Crystal	Symmetry	System	expt.	Functional	Remark	Result
trigonal AgCrS2 (silver chromium disulfide)	P-3m1	on the lattice of NaCrS2	-	HSEsol	-	theoretical VBM–CBM gap 1.3 eV
LiMnPO4	R-3	-	LiMnPO4 (olivine, Pnma): ordered moment = 5.2 μB (for Mn, neutron diffraction)	PW91	not the ground state	largest local spin magnetic moment μ_spin 4.564 μB; structural energy difference relative to the Pnma form 82.54 meV/atom
In2PbGeI2	-	2D sheet	-	DFT (PBE)	-	enthalpy of formation -0.2 eV per atom
cubic WO3 (tungstia)	Pm-3m	-	WO3 (P21/c): volume = 13.22 Å³/atom (diffraction)	DFT-LDA	-	cell volume per atom 14 Å^3/atom
monoclinic NaSb	P21/c	-1.6% biaxial strain in the (100) plane	-	r2SCAN meta-GGA	-	electron effective mass m* 0.28 m0
hexagonal WS2 (tungsten(IV) sulfide)	P63/mmc	+1.2% biaxial strain in the (0001) plane	-	MS2	-	electron effective mass m* 0.55 m0
Zn3S2Te	P3m1	-1% biaxial strain in the (0001) plane	-	Stillinger-Weber (force field)	-	cell volume per atom 23 Å^3/atom
6H-carborundum	-	-	-	RPBE	-	structural energy difference relative to the R3m form -0.03 meV/atom